Calculated properties

Formula & Space group & experiment & Functional & Remark & Result \\
\hline
hafnium tin carbide MAX phase & - & - & B3LYP & - & mean atomic volume 17.9 Å^3/atom \\
tetragonal LiGdF$_{4}$ (lithium gadolinium fluoride) & No. 88 & - & BLYP & of the electrons alone, at long wavelengths & refractive index (RI) 1.54; birefringence 0.0437 \\
tetradymite-type Sb2Te2Se & R-3m & - & PBE+D3 & - & longitudinal sound speed 3.33 km/s; transverse speed of sound 1.97 km/s; Debye temperature T$_{D}$ 202 K \\
RuIn3 & P42/mnm & Debye temperature = 258 K (single crystal, calorimetric, specific heat) & r2SCAN+D3 & - & longitudinal sound speed 4.55 km/s; transverse speed of sound 2.58 km/s; Debye temperature T$_{D}$ 302 K \\
1T-platinum disulfide & - & PtS2 (P-3m1): highest zone-centre phonon = 343 cm⁻¹ (film, Raman) & vdW-DF3-opt2 & without LO-TO splitting & highest-frequency Γ mode without LO–TO splitting 327 cm-1 \\
triclinic copper tungstate & - & - & vdW-DF3-opt2 & - & C$_{33}$ 180 GPa; C$_{44}$ 71.0 GPa; C$_{66}$ 71.5 GPa \\
monoclinic KCu$_{4}$AsS$_{4}$ & No. 4 & - & r2SCAN0 & - & formation energy per atom -0.57 eV/atom \\
B2 nickel monoaluminide & - & formation enthalpy = -120 kJ/mol (B2) & B3LYP & - & formation energy per atom -0.75 eV/atom \\